Computed values

Formula & Symmetry & System & Functional & Remark & Average volume per atom [Å³/atom] & experiment \\
\hline
GeBi2S2Te2 & R3m & - & rev-vdW-DF2 & - & 28 & - \\
NbSiC2 & P6_3mc & - & r2SCAN & - & 12 & - \\
Rb2FBr & P4/mbm & +1% uniaxial strain along [100] & PBE & - & 33 & - \\
cubic CsGeI3 & Pm-3m & - & WC & - & 41 & CsGeI3 (R3m): volume = 42.79 Å³/atom (293 K, diffraction) \\
TiWAlC & P-6m2 & P-6m2 order with 33% unlike pairs & PET-MAD-S 1.6 (machine-learned potential) & - & 13 & - \\
ordered Ta0.25Nb0.75O2 & C2/m & -1% axial strain in the [100] direction & PBE & - & 12 & - \\
Cd3SeTe2 & C2 & biaxially strained by +1.5% in the (001) plane & PET-OMAD-S (machine-learned potential) & - & 29 & - \\
Hf2ZrCAs & R3m & - & TPSS & - & 18 & - \\
InGa3Se3S & P3m1 & +0.5% uniaxial strain along [0001] & PET-OMat-S+D3(BJ) (machine-learned potential) & - & 25 & - \\
WMo5 & C2/m & - & r2SCAN & - & 16 & - \\
cubic perovskite LaCrO3 & - & - & SevenNet-0 (machine-learned potential) & not the ground state & 12 & volume = 11.86 Å³/atom (diffraction) \\
La2BiAlO6 & P4/mmm & - & LAK & - & 15 & - \\